Calculations on monoclinic zirconium trisulfide [P21/m] with B3LYP (remark: it relaxed far from the starting structure) yield a V/N of 33.0 Å^3/atom. Calculations on lorándite TlAsS2 with DFT (PBE) yield a V/N of 29.0 Å^3/atom. As measured, it has a volume of 25.86 Å³/atom (diffraction). With r2SCAN meta-GGA, we obtain for alpha-cadmium phosphide a V/N of 23.8 Å^3/atom. Measurements on Cd3P2 (Pn-3m) find a volume of 22.25 Å³/atom (diffraction). Calculations on BaMnF4 [Cmc21] with r²SCAN+D4 yield a V/N of 16.0 Å^3/atom. In the lab, BaMnF4 (Cmc21) shows a volume of 15.93 Å³/atom (245 K, diffraction). Calculations on scheelite-type BaWO4 [I41/a] with vdW-DF2 yield a V/N of 18.0 Å^3/atom. Calculations on LiBaB9O15 [R-3c] with vdW-DF3-opt2 yield a V/N of 11.5 Å^3/atom. In experiments on it, the volume is 11.43 Å³/atom (diffraction). Calculations on hcp cadmium [P63/mmc] with vdW-DF3-opt2 yield a V/N of 21.8 Å^3/atom. Measurements on it find a volume of 21.59 Å³/atom (diffraction). With MS2, we obtain for spinel cadmium chromium selenide [Fd-3m] a V/N of 22.3 Å^3/atom. Measurements on it find a volume of 22.12 Å³/atom (diffraction). Calculations on CaTi2O4-type magnesium chromite with r²SCAN+D3 yield a V/N of 9.2 Å^3/atom. Experiment gives MgCr2O4 (Fd-3m) a volume of 10.32 Å³/atom (293 K, diffraction). With PBE+D3, we obtain for melilite-type Ca2ZnSi2O7 a V/N of 12.8 Å^3/atom. Experimentally, Ca2ZnSi2O7 (P-421m) has a volume of 12.80 Å³/atom (diffraction). Calculations on stannite-type copper cadmium tin selenide with HSEsol yield a V/N of 23.9 Å^3/atom. In the lab, it shows a volume of 24.26 Å³/atom (diffraction). Calculations on zinc-blende copper(I) fluoride with rVV10 yield a V/N of 14.3 Å^3/atom.